Simulation summary

Crystal, Symmetry, System, Method, Remark, Result, experiment
TaMoN, P4/nmm, at 1.5 GPa, SCAN, -, density of states within about 0.2 eV of the Fermi level 0.259 states/eV per atom, -
LaCoGa2, Cmcm, -, MS-PBEl, -, density of states within about 0.2 eV of the Fermi level 0.945 states/eV per atom, -
AgCuCoSn, Pmmm, -, r2SCAN+rVV10, -, density of states within about 0.2 eV of the Fermi level 0.618 states/eV per atom; mean Fermi velocity 3.893 10⁵ m/s, -
PtInSi, P4/nmm, "uniaxial [110] strain of +1.5%, laterally clamped", vdW-DF2, -, density of states within about 0.2 eV of the Fermi level 0.333 states/eV per atom, -
TaPd4, I4/m, -, PBEsol, -, density of states within about 0.2 eV of the Fermi level 0.828 states/eV per atom, -
YGe2, Cmcm, at the lattice parameters of YSi2, AM05, -, density of states within about 0.2 eV of the Fermi level 0.420 states/eV per atom, -
ordered Hf0.5Ti0.5Rh3, P4/mmm, (001)-plane biaxial strain: -1.2%, PBEsol, -, "density of states within about 0.2 eV of the Fermi level 0.916 states/eV per atom; energy relative to the unstrained cell 5.074 meV/atom; mean in-plane stress, positive in tension -4.640 GPa", -
Zr4Pd5In, P4/mmm, "uniaxial [110] strain of +2%, laterally clamped", r2SCAN+D3(BJ), -, density of states within about 0.2 eV of the Fermi level 0.908 states/eV per atom, -
Ta, Fm-3m, -, OFR2, -, density of states within about 0.2 eV of the Fermi level 1.175 states/eV per atom; mean Fermi velocity 5.673 10⁵ m/s; energy relative to the Pm-3n structure 222.6 meV/atom, -
Fe4CoPd2Ni, P4/mmm, -, OFR2, -, density of states within about 0.2 eV of the Fermi level 0.814 states/eV per atom; spin polarisation near the Fermi level -63.26 %; largest spin moment on one atom 2.785 μB, -
MnFe2Ni, P4/mmm, "biaxially strained by +1.6% in the (001) plane, cell otherwise fixed", vdW-DF-cx, doubtful, density of states within about 0.2 eV of the Fermi level 1.082 states/eV per atom; mean Fermi velocity 3.008 10⁵ m/s; spin polarisation near the Fermi level 10.18 %; largest spin moment on one atom 1.943 μB, -
Hg2SnGeSb3P, P1, at 2 GPa, PBEsol, -, density of states within about 0.2 eV of the Fermi level 0.044 states/eV per atom, -
NiPt, Amm2, -, BLYP, -, density of states within about 0.2 eV of the Fermi level 1.644 states/eV per atom; spin polarisation near the Fermi level -71.74 %; largest spin moment on one atom 0.812 μB, "Ni0.5Pt0.5 (alloy, Fm-3m): ordered moment 0.28 μB (for Ni, magnetic diffuse neutron scattering)"
CoAu3Sn4, P-3m1, -, HSE06, -, density of states within about 0.2 eV of the Fermi level 0.328 states/eV per atom; shear modulus (Hill average) 32.60 GPa; Young's modulus (Hill average) 88.21 GPa; elastic constant C11 135.7 GPa; elastic constant C12 93.72 GPa; elastic constant C13 68.63 GPa, -
MnP-type PdSi, -, external pressure of 4.5 GPa, PBEsol, -, density of states within about 0.2 eV of the Fermi level 0.234 states/eV per atom, -
HgCu8, I4/mmm, -, r2SCAN, -, density of states within about 0.2 eV of the Fermi level 0.290 states/eV per atom; shear modulus (Hill average) 44.84 GPa; Young's modulus (Hill average) 122.1 GPa; elastic constant C11 216.9 GPa; elastic constant C12 92.07 GPa; elastic constant C13 132.8 GPa, -